When Al$_5$As$_4$Sb (space group I$\bar{4}$) (-1.6% uniaxial strain along [001]) is calculated with r²SCAN, the calculated minimum vertical band gap is 2.165 eV. We ran r²SCAN on Ag$_4$Au$_4$Ge (space group I4/mmm) and found that its formation enthalpy is 0.01 eV atom⁻¹. We ran rMS-RPBEl on YZnSbO (space group R-3m) and found that its formation enthalpy is -1.56 eV atom⁻¹. In experiments on CrSi2 (P6422), the volume is 12.02 Å³/atom (diffraction). When CrSi2 (space group Fddd) is calculated with r²SCAN, the cell volume per atom is 11.6 A^3/atom. We ran SCAN on Ba$_2$Ag$_2$SeTeBr$_2$ (space group P4mm) and found that its harmonic mean of the directional hole effective masses is 0.803 mₑ. We ran GFN1-xTB (tight binding) on B$_7$N$_4$As$_3$ (space group I$\bar{4}$m2) and found that its calculated minimum vertical band gap is 2.077 eV. When TiV$_2$Ru (space group F$\bar{4}$3m) (at 9 GPa) is calculated with GGA-PBEsol, the cell volume per atom is 13.0 A^3/atom. We ran r²SCAN on Cs$_2$SnBr$_2$Cl$_2$I$_2$ (space group Fmmm) and found that its formation enthalpy is -1.52 eV atom⁻¹. When Ba$_4$Ge$_3$O$_{10}$ (space group I4/mmm) (-0.75% uniaxial strain along [110]) is calculated with HSE, the softest optical mode frequency at q = 0 (negative if unstable) is 66.09 1/cm. When Ga5As2Sb3 (space group R3m) is calculated with r2SCAN+SOC, the formation enthalpy is -0.29 eV atom⁻¹. We ran r2SCAN+D3(BJ) on SrO$_2$ (space group Cmcm) (-1% biaxial strain in the (001) plane) and found that its softest optical mode frequency at q = 0 (negative if unstable) is 80.91 1/cm, its mean electronic dielectric constant ε$_∞$ is 2.704 and its directionally averaged long-wavelength refractive index is 1.644. We ran N12 on MgAg$_2$ (space group C2/c) and found that its density of states N(E) averaged over approximately E$_F$ ± 0.2 eV is 0.273 states/eV per atom. When Br4ICl3 (space group Imm2) is calculated with PET-OMAD-S+D3(BJ) (machine-learned potential), the cell volume per atom is 27.8 A^3/atom. When B2 TiAl (space group Pm$\bar{3}$m) is calculated with HSEsol, the cell volume per atom is 15.5 A^3/atom. We ran MS2 on Na$_2$HfCl$_2$Br$_4$ (space group C2/m) (on the lattice of In2HfCl2Br4) and found that its calculated minimum vertical band gap is 3.505 eV. When CsInS2 (space group I-4m2) is calculated with GGA-PBEsol (remark: without LO-TO splitting), the highest phonon wavenumber at q = 0 (without LO–TO splitting) is 285 1/cm. When TaVCrRu (space group P4mm) is calculated with GGA-PBEsol, the C$_{13}$ is 165.5 GPa, the C$_{33}$ is 462.7 GPa, the C$_{44}$ is 74.14 GPa, the Hill-averaged Poisson ratio is 0.327, the longitudinal sound velocity v$_l$ (polycrystalline) is 5.807 km s⁻¹ and the shear sound speed (polycrystalline) is 2.947 km s⁻¹. We ran Stillinger-Weber (force field) on CdHg$_3$ZnTe$_5$ (space group R3m) and found that its incompressibility is 45 GPa. We ran DFT-LDA on Cd2MgZn3Se6 (space group P1) and found that its harmonic mean of the directional hole effective masses is 0.227 mₑ. Measurements on unstrained Cu2SnS3 (ZnS type, F-43m) find a density of 4.74 g/cm³ (directly measured, not X-ray). We ran r²SCAN on Cu2SnS3 (space group Imm2) (+2% biaxial strain in the (001) plane) and found that its unit-cell parameter a is 3.954 angstrom, its lattice constant b is 11.72 angstrom, its c lattice constant is 5.245 angstrom, its mass density is 4.673 g cm⁻³, its mean nearest-neighbour distance is 2.329 angstrom and its shortest S nearest-neighbour distance is 2.299 angstrom. When TiTa$_2$ (space group I4/mmm) (on the lattice of TiV2) is calculated with GGA-PBEsol (remark: doubtful), the room-temperature resistivity is 30.8 μΩ·cm. We ran GGA-PBEsol on SrCaAuBi (space group F$\bar{4}$3m) and found that its incompressibility is 44 GPa. When Ge3PbC4 (space group Pm) is calculated with SOGGA, the formation enthalpy is 0.87 eV atom⁻¹. When PbNbNO$_2$ (space group I4cm) is calculated with r²SCAN, the formation enthalpy is -1.68 eV atom⁻¹. When InSe (P-6m2) is measured, the band gap is 1.31 eV (4 K, near-band-edge photoluminescence peak). When ε-InSe (space group P-6m2) is calculated with HSE06+D3(BJ), the calculated minimum vertical band gap is 1.175 eV. We ran GGA-PBEsol on ScTiNbAu (space group P4mm) and found that its formation enthalpy is -0.28 eV atom⁻¹. We ran MACE-MPA-0 (machine-learned potential) on Hf$_2$V$_2$N$_3$ (space group Imm2) and found that its cell volume per atom is 11.6 A^3/atom. When PtSb2 (Pa-3) is measured, the volume is 22.28 Å³/atom (diffraction). We ran BEEF-vdW on PtSb$_2$ (space group Fm$\bar{3}$m) and found that its cell volume per atom is 24.8 A^3/atom. We ran EV93 on KLaSSe (space group R3m) and found that its conduction-band effective mass is 0.92 mₑ. We ran PET-OMAD-S (machine-learned potential) on La$_4$N$_2$Te$_3$ (space group C2/c) (on the lattice of La4N2Se3) (remark: without LO-TO splitting) and found that its highest phonon wavenumber at q = 0 (without LO–TO splitting) is 479 1/cm. We ran MS1 on Rb$_2$CaThO$_4$ (space group P2/m) (+2.4% biaxial strain in the (010) plane) and found that its strain energy E$_s$ is 8.404 meV atom⁻¹ and its mean biaxial stress (tension positive) is 3.012 GPa. We ran DD-PBE0 on PSF$_3$ (space group Pmn2$_1$) (at 1.5 GPa) and found that its calculated energy band gap is 8.53 eV.